Computed values

According to PBEsol, Ti7Mn2 in C2/m (+1.6% biaxial strain in the (001) plane) has a N(E) within ~0.2 eV of EF of 1.060 states/eV per atom, an elastic strain energy of 5.812 meV/atom and an average of the two in-plane principal stresses (tension taken as positive) of 3.950 GPa.
According to PBEsol, tetragonal Sr2FeMoO6 in I4/mmm has a N(E) within ~0.4 eV of EF of 0.210 states/eV per atom, a DOS spin polarization near EF of -72.00 % and a largest local magnetic moment (spin contribution) of 3.679 μ_B.
According to PET-OMat-S (machine-learned potential), rhombohedral Ti2Al3Ir3 in R-3m has a lowest Γ-point phonon frequency excluding acoustic modes (imaginary reported as negative) of 79.71 cm-1.
According to r2SCAN, monoclinic In5BN5As in Cm has a mean As-site bond distance (CN = 4) of 2.677 Å.
According to PET-MAD-S 1.6 (machine-learned potential), Bi2O2Se in I4/mmm (+0.75% uniaxial strain along [100]) has an atomic volume of 18.6 Å^3/atom. In experiments on unstrained Bi2O2Se (I4/mmm), the volume is 18.49 Å³/atom (diffraction).
At the PBEsol level, SrCF in C2/m (remark: without LO-TO splitting) shows an ω_max(Γ) of 1887 cm-1.
At the GW (G₀W₀@r²SCAN) level, orthorhombic Li2ZnGeSe4 in Pmn2_1 shows a calculated band gap of 2.90 eV. In experiments on Li2ZnGeSe4 (Pc), the band gap is 2.5 eV (powder, diffuse reflectance).
At the HSE06 level, monoclinic Rb2K2AgAuSb2 in Pm shows a calculated band gap of 1.65 eV.